{"compound": "orthorhombic Sc3Zr", "space_group": "Cmmm", "method": "PET-OMat-S (machine-learned potential)", "formation energy [eV per atom]": 0.04}
{"compound": "Ta4W", "space_group": "R-3m", "method": "r2SCAN+SOC", "density of states within about 0.2 eV of the Fermi level [states/eV per atom]": 1.047}
{"compound": "orthorhombic YZn3Ru2", "space_group": "Cmmm", "system": "with the lattice vectors of YZn3Co2", "method": "r2SCAN+rVV10", "calculated band gap [eV]": 0.00}
{"compound": "orthorhombic W3Rh5", "space_group": "Amm2", "system": "pressure: 4.5 GPa", "method": "r2SCAN meta-GGA", "remark": "without LO-TO splitting", "highest zone-center phonon frequency [cm⁻¹]": 254}
{"compound": "La6Cu2SiGeSe14", "space_group": "P3", "system": "-3.6% uniaxial strain along [1-100]", "method": "GGA-PBEsol", "calculated band gap [eV]": 1.22}
{"compound": "monoclinic RhInO4", "space_group": "P21/c", "method": "GGA-PBEsol", "density of states within about 0.4 eV of the Fermi level [states/eV per atom]": 0.646, "shear modulus (Hill average) [GPa]": 71.80, "Young's modulus (Hill average) [GPa]": 188.9, "Poisson's ratio (Hill average)": 0.316, "longitudinal speed of sound in a polycrystal [km/s]": 6.278, "transverse speed of sound in a polycrystal [km/s]": 3.258}
{"compound": "tetragonal BaYF5", "space_group": "P4/mmm", "system": "-2.25% (001) biaxial strain", "method": "r2SCAN meta-GGA", "remark": "without LO-TO splitting", "highest zone-center phonon frequency [cm⁻¹]": 438}
{"compound": "tetragonal W2RhCu", "space_group": "I4/mmm", "method": "GGA-PBEsol", "elastic constant C13 [GPa]": 214.4, "elastic constant C33 [GPa]": 388.7, "elastic constant C44 [GPa]": 140.5, "Drude plasma energy (mean over directions) [eV]": 5.641, "Drude plasma energy (in the basal plane) [eV]": 6.273, "Drude plasma energy (along c) [eV]": 4.097}
{"compound": "beta-GaS", "space_group": "P63/mmc", "method": "HSE06+D3", "volume [Å³ per atom]": 22.0, "lab value": "volume 21.57 Å³/atom (diffraction)"}
{"compound": "Al2ZrO5", "space_group": "Cmcm", "method": "rigid-ion Morse (force field)", "shear modulus (Hill average) [GPa]": 76.10, "Young's modulus (Hill average) [GPa]": 202.6, "Poisson's ratio (Hill average)": 0.331, "longitudinal speed of sound in a polycrystal [km/s]": 8.508, "transverse speed of sound in a polycrystal [km/s]": 4.273, "elastic Debye temperature [K]": 637.4}
{"compound": "hexagonal AgAlO2", "space_group": "P63/mmc", "system": "+1.5% (11-20) biaxial strain", "method": "r2SCAN+D3(BJ)", "static dielectric constant": 10.2}
{"compound": "monoclinic IrSnTe4", "space_group": "C2/m", "system": "[001] axis strained uniaxially by +4.5%", "method": "mBEEF", "calculated band gap [eV]": 0.00}